Calculated properties

W2Co2Ni3 (space group Cmmm) by r2SCAN -> computed band gap 0.0 eV
Cu5Co7 (space group P3m1), at the lattice parameters of Rh5Co7 by HSE06 -> computed band gap 0.0 eV
AgBi3S5 (space group C2/m), ε_biax = -1.5% in the (100) plane by r2SCAN -> computed band gap 0.8 eV [measured: unstrained AgBi3S5 (C2/m): band gap 0.6 eV (polycrystal, 295 K, diffuse reflectance absorption edge)]
PbLaBiZrO6 (space group R3) by HSE06 -> computed band gap 3.9 eV
Cs2PtBi2 (space group Cmcm) by LC-ωPBE -> computed band gap 4.9 eV
FeCo3Au3 (space group Cm), uniaxial strain ∥ [100]: +3% by HSE06 -> computed band gap 0.0 eV
HfAuMn (space group I4mm) by HSE06 (remark: not the ground state) -> computed band gap 0.0 eV
Na2SeO4 (space group Cmcm), on the lattice of Na2SO4 by HSE06@PBE -> computed band gap 5.6 eV
In2VF6 (space group C2/m), FM ordering by PBEsol -> computed band gap 0.0 eV
Rh4CuZnGa2 (space group P4/mmm) by MS2 -> computed band gap 0.0 eV
Cu2MnCl4 (space group I-4) by sX-LDA -> computed band gap 3.6 eV
Ti5WRu4 (space group P4/mmm), under an applied pressure of 8 GPa by WC -> computed band gap 0.0 eV
Mg3Sn4GeO8 (space group Pm) by r2SCAN0 -> computed band gap 2.1 eV
double perovskite LiLa2TaO6, [100], [010] shear strain component = +1.2% by HSE06 -> computed band gap 5.6 eV
ordered Hg0.125Zn0.875S0.875Se0.125 (space group P3m1) by HSE06 -> computed band gap 1.2 eV
CeZnGe (space group P63/mmc) by HSE06 -> computed band gap 0.0 eV
Pt5Cu (space group P-62m), [0001], [1-100] shear strain component = +1.8% by HSE06 -> computed band gap 0.0 eV
La2Pd4Pt2Ga (space group C2/m) by HSE06 -> computed band gap 0.0 eV
RuCoCuAl (space group P4mm) by LDA -> computed band gap 0.0 eV
La5Ag4Sn (space group P4/mmm), [110], [001] shear strain component = +2.25% by LDA -> computed band gap 0.0 eV
Sr2BaAsPO8 (space group R3m) by HSE06 -> computed band gap 6.3 eV
MnRh2In (space group P4/mmm), ε_biax = +1% in the (001) plane by optB86b-vdW -> computed band gap 0.0 eV
Ta2C (space group I4/mcm) by r2SCAN -> computed band gap 0.0 eV [measured: Ta2C (hexagonal L'3 type, P63/mmc): band gap 0 eV (a metal, no gap)]
ZrPtS4 (space group P2/m), -1% uniaxial strain along [001] by LDA -> computed band gap 0.5 eV
Mg3S2Te (space group P-3m1) by evGW0@r2SCAN -> computed band gap 1.5 eV
AgCd2AlSe4 (space group Pmm2) by HSE12 -> computed band gap 0.9 eV
Ti4Mn3Ru (space group Pmmm), -2.4% equibiaxial strain in (001), other strain components zero by PBEsol -> computed band gap 0.0 eV
Ta7Ni (space group Im-3m) by r2SCAN+rVV10 -> computed band gap 0.0 eV
Mg2NbO3 (space group P-3m1), at the lattice parameters of Mg2VO3 by rSCAN -> computed band gap 0.0 eV
C10H10O4Te2 (space group P-1), under an applied pressure of 1 GPa by rVV10 -> computed band gap 2.0 eV
TiVRh (space group P2/c), at 10 GPa by HSE06 -> computed band gap 0.0 eV
WRu2Al6 (space group Fmmm) by optB88-vdW -> computed band gap 0.0 eV